* CrMoN2 in P-3m1, +1% biaxial strain in the (10-10) plane: LDA (remark: doubtful) density of electronic states g(E) within roughly 0.2 eV on either side of the Fermi level 0.697 states/eV per atom, mean Fermi velocity ⟨vF⟩ 4.276 10⁵ m/s
* orthorhombic NbO5Ta in No. 31, -1.5% [001] uniaxial strain: r2SCAN longest O bond length in the first coordination shell 2.199 Å, ⟨ε⊥⟩ 0.524 %
* Si4CSn3 in Pm, +1% uniaxial strain along [010]: PBEsol density of electronic states g(E) within roughly 0.2 eV on either side of the Fermi level 0.211 states/eV per atom, strain energy 0.771 meV per atom, uniaxial stress (+ tensile, − compressive) 0.976 GPa
* LaMnCo in Imma: LDA (VWN) density of electronic states g(E) within roughly 0.2 eV on either side of the Fermi level 0.914 states/eV per atom, spin polarization P close to the Fermi level -8.29 %, maximum atom-resolved spin moment 2.649 Bohr magnetons
* MoSSe, sheet, +3% biaxial strain in its plane: LDA calculated minimum direct band gap 1.236 eV
* anatase titanium(IV) oxide in No. 141, (001) plane strained biaxially by -2.4%: PBE mean atomic volume 12 Å3/atom [lab value: unstrained TiO2 (I41/amd): volume 11.37 Å³/atom (298 K, diffraction)]
* trigonal Mo4N6TiZr in No. 164, (0001) plane strained biaxially by +1.5%: PBEsol mean atomic volume 10 Å3/atom
* PdCoGaAl in P4mm, at 2 GPa: PBEsol magnetization M 0.1 μB/atom
* HfWO5 in Pmm2: LDA calculated minimum direct band gap 1.482 eV
* rhombohedral KO3RbSn2 in No. 166, +1% equibiaxial strain in (0001), other strain components zero: PBEsol strain energy 1.154 meV per atom, direction-averaged in-plane stress σip (positive for tension) 1.028 GPa
* orthorhombic F6MnNiRb in No. 74: r2SCAN maximum atom-resolved spin moment 3.780 Bohr magnetons
* hexagonal SiO2 (silicon(IV) oxide) in No. 181, (11-20) plane strained biaxially by -3.6%: SevenNet-l3i5+D3(BJ) (machine-learned potential) strain energy 22.47 meV per atom, direction-averaged in-plane stress σip (positive for tension) -7.130 GPa
* ScPb2TaO6 in Pmm2, +1% biaxial strain in the (001) plane, other dimensions held: HSE06 calculated minimum direct band gap 3.866 eV
* tetragonal AsBiGa2 in No. 115, lattice fixed to that of In2AsBi: PBEsol density of electronic states g(E) within roughly 0.2 eV on either side of the Fermi level 0.473 states/eV per atom, mean Fermi velocity ⟨vF⟩ 8.369 10⁵ m/s
* orthorhombic GeSi3VW in No. 38: PBE calculated electronic band gap 0.0 eV
* alumotantite (aluminum orthotantalate), (010) plane strained biaxially by +0.5%: PBEsol longest Ta bond length in the first coordination shell 2.076 Å, strain perpendicular to the (010) plane -0.398 %